Calculated properties

Ga4AlPAs4 in I-4m2 by r2SCAN+D3(BJ) -> calculated minimum vertical band gap 1.510 eV
monoclinic HfO2 in P2_1/c by mBJ -> calculated minimum vertical band gap 5.755 eV; vs experiment: smallest direct gap = 5.61 eV (monoclinic, powder, 300 K, diffuse reflectance)
monoclinic W4S5Se3 in Pm, -1% biaxial strain in the (001) plane by HSE06@PBE -> calculated minimum vertical band gap 1.550 eV
monoclinic ZrTi3O8 in Cm, +2.4% biaxial strain in the (100) plane by HSEsol -> calculated minimum vertical band gap 4.442 eV
Mg2CdZnS4 in I-42m, +1.2% biaxial strain in the (001) plane by HSE06@PBE -> calculated minimum vertical band gap 3.213 eV
cubic KNbCl6 in F-43m, +1.6% biaxial strain in the (001) plane by PBE+D3(BJ) -> calculated minimum vertical band gap 2.053 eV
orthorhombic BaSrZr2O6 in Pmm2, +2.4% uniaxial strain along [001] by DFT (LDA) -> calculated minimum vertical band gap 3.613 eV
rhombohedral Li2BiNbO6 in R-3, at 8 GPa by HSE06@PBE -> calculated minimum vertical band gap 3.375 eV
rhombohedral LaYO3 in R-3c, at 2 GPa by DFT (r2SCAN) -> calculated minimum vertical band gap 4.967 eV
PbZn4S5 in R3m by hybrid DFT (HSE06) -> calculated minimum vertical band gap 1.990 eV
hexagonal CdS, -2% uniaxial strain along [11-20] by HSE06@PBE -> calculated minimum vertical band gap 2.064 eV; vs experiment: unstrained CdS (P63mc): band gap = 2.4 eV (295 K)
orthorhombic WMoO6 in Imma, +1.5% uniaxial strain along [010], other dimensions held by DFT-PBEsol -> calculated minimum vertical band gap 0.179 eV